Computed values

compound & symmetry & lab value & functional & remark & magnetic moment per atom [μB per atom] \\
\hline
La3 S4 & I4̄3d, no. 220 & - & HSE06+D3 & - & 0.00 \\
face-centered cubic Pd & - & - & r²SCANh & - & 0.48 \\
TiNi austenite & - & - & r²SCAN+rVV10 & - & 0.00 \\
zincblende MnS & - & - & LAK & in its own antiferromagnetic order & 0.00 \\
trirutile-type NiTa₂O₆ & - & - & r²SCAN+U & in its own antiferromagnetic order & 0.00 \\
BaMn2As2 & I4/mmm & - & PBE+D3 & in its own antiferromagnetic order & 0.00 \\
Ti4Ni2O & Fd-3m & - & revPBE & in its own antiferromagnetic order & 0.00 \\
Ir3Ge7-type Mo₃Sb₇ & - & - & vdW-DF-cx & - & 0.00 \\
spinel ZnCr₂Se₄ & - & saturation moment per atom 0.82 μB (spinel, in a saturating field, 5 K, magnetometry) & revTPSS & - & 0.86 \\
Nd3Ni13B2 & P6/mmm & Nd3Ni13B2 (phase not stated): saturation moment per atom 0.381 μB (4.2 K, at 9 T) & r²SCAN & in its own antiferromagnetic order; 4f moments left out & 0.00 \\
Co3 Nb1 & P6₃mc, no. 186 & Co3 Nb1 (C15, Fd-3m): saturation moment per atom 0.128 μB & HSE & - & 1.51 \\
Cs2KMnF6 & Fm-3m & - & r²SCAN0 & - & 0.40 \\